Calculated properties

ScInGa$_{2}$O$_{6}$ (P$\bar{3}$m1, #164), (10$\bar{1}$0) facet, 11.5 Å thick
functional: PBE+rVV10L
electron affinity: 4.53 eV

Cs2ClBr (R-3m), (10-10) surface, 8.9 Å film
functional: GGA-PBEsol
electron affinity: 1.90 eV

NiO$_{8}$ICl (R3, #146), two-dimensional (2D) nanosheet, 1L
functional: LDA
remark: doubtful
electron affinity: 6.85 eV

Sn$_{2}$SeTe (R$\bar{3}$m, #166), (11$\bar{2}$0) facet, 8.6 Å thick
functional: HSE
electron affinity: 3.79 eV

wurtzite CdS (P6$_{3}$mc, #186), (11$\bar{2}$0) facet, 8.4 Å thick
functional: GGA-PBE
electron affinity: 4.28 eV
measured: CdS (P63mc): electron affinity 4.8 eV (single crystal, photoemission)

SnHfO4 (I41md), (110) surface, 9.7 Å film
functional: revPBE
electron affinity: 5.04 eV

LiI (Fm$\bar{3}$m, #225), (110) facet, 10.5 Å thick
functional: LDA
electron affinity: 2.42 eV
measured: LiI (Fm-3m): electron affinity 1.4 eV

MgSiN2 (R3m), (11-20) surface, 6.2 Å film
functional: PBE+D3(BJ)
electron affinity: 3.28 eV

wurtzite AlN (P63mc), (10-10) surface, 5.4 Å film
functional: GGA-PBEsol
electron affinity: 3.18 eV
measured: AlN (P63mc): electron affinity 1.9 eV

ScGaAl$_{2}$N$_{4}$ (P4mm, #99), (110) facet, 6.4 Å thick
functional: GGA-PBE
electron affinity: 3.27 eV

AsPTe3 (C2/m), sheet, 3 layers
functional: optB86b-vdW
electron affinity: 4.30 eV

Al$_{4}$AsSb$_{3}$ (Cm, #8), (010) facet, 4.3 Å thick
functional: GGA-PBEsol
electron affinity: 3.81 eV